r2SCAN meta-GGA run on Ta6FeBi2 intermetallic in P-62m, hexagonal finished: density of states within about 0.2 eV of the Fermi level = 0.609 states/eV per atom
DFT-LDA run on Hf2Mn3Ir in R-3m, spins parallel finished: density of states within about 0.2 eV of the Fermi level = 1.439 states/eV per atom, largest spin moment on one atom = 0.000 μB
HSE06 hybrid DFT run on Al2MgGeO6 in R3, rhombohedral finished: formation energy = -2.70 eV/atom
MACE-MPA-0 (machine-learned potential) run on MnPd2 in Cmcm (remark: not the ground state; without LO-TO splitting) finished: highest zone-center phonon frequency = 210 cm-1
PET-OMAD-S (machine-learned potential) run on TiHfCN in P4/mmm (remark: without LO-TO splitting) finished: highest zone-center phonon frequency = 667 cm-1
r2SCAN meta-GGA run on LiMnIrO6 in P312 (remark: doubtful) finished: lattice constant a = 4.984 Å, lattice constant c = 4.423 Å, density = 6.109 g/cm³, mean distance to the nearest neighbour = 1.913 Å
GLLB-SC run on Mg3Cd2BeSe6 (magnesium cadmium beryllium selenide) in P3m1, trigonal finished: mean electron effective mass = 0.21 m_e
HISS run on CAsF5N2OS2 in P2_1/c, monoclinic finished: theoretical band gap = 4.44 eV
HSE06 hybrid DFT run on Ca2TeSe2 in I4/mmm, tetragonal finished: onset of strong absorption (10 per μm) = 2.419 eV, reflectance at 589 nm = 27.14 %, refractive index at 589 nm = 3.168, extinction coefficient at 589 nm = 0.143, refractive index at 193 nm = 1.935, extinction coefficient at 193 nm = 1.581
HSEsol run on WHf4CN4 in I4mm, tetragonal finished: theoretical band gap = 0.00 eV
vdW-DF-cx run on thiocarbamide in P2_12_12, orthorhombic finished: theoretical smallest direct gap = 3.536 eV
GGA-PBEsol run on Cr2FeN in P63/mmc finished: formation energy = -0.23 eV/atom
CHGNet 0.3.0+D3(BJ) (machine-learned potential) run on GeI3 in R-3, rhombohedral (remark: doubtful: it relaxed to a cell whose proportions differ from the given one's by over 8%) finished: volume = 37.6 Å³/atom
MVS run on MgAg2Mn2O6 (magnesium silver manganese oxide) in R-3, rhombohedral finished: net magnetic moment = 0.55 μB/atom
TM run on Sr3CaO4 (strontium calcium oxide) in Pm-3m, cubic finished: volume = 16.5 Å³/atom
r²SCAN+rVV10 run on LaNiO6I in P312 finished: formation energy = -1.70 eV/atom
r²SCAN0 run on Sc2C2N4O in C2/c, monoclinic finished: theoretical band gap = 5.08 eV
r²SCAN0 run on CsScCdCl6 (cesium scandium cadmium chloride) in P312, trigonal finished: theoretical smallest direct gap = 6.310 eV
LAK run on SbAlF6 in R-3, rhombohedral (remark: doubtful: it includes the strain energy of another functional's geometry) finished: formation energy = -3.19 eV/atom
HSE06 hybrid DFT run on chalcopyrite cadmium tin diphosphide in I-42d, tetragonal, +1.8% shear strain between [110] and [001] finished: theoretical band gap = 1.18 eV; vs experimental value: unstrained CdSnP2 (I-42d): band gap = 1.17 eV
DFT-LDA run on C26H8F4N4S2 in P2_1/c, monoclinic, at 0.5 GPa (remark: doubtful: the gap is so narrow that the bands may be inverted) finished: hole mass (harmonic mean over directions) = 4.114 m_e
BLYP run on La4Pd5In in P4/mmm (remark: doubtful: it includes the strain energy of another functional's geometry) finished: formation energy = -0.74 eV/atom
AM05 run on SbTlF6 in R-3, rhombohedral finished: formation energy = -2.12 eV/atom
r2SCAN meta-GGA run on YPd2Al3 intermetallic in P6/mmm, hexagonal finished: formation energy = -0.92 eV/atom